Experiment gives TaC (Fm-3m) a volume of 11.04 Å³/atom (diffraction).
Task: estimate the PET-OMat-S (machine-learned potential) result for rock-salt TaC in Fm-3m.
Answer: volume 11 Å³ per atom

Task: estimate the HSEsol result for Ta2MoSe4Te2 in P-6m2.
Answer: computed band gap 0.0 eV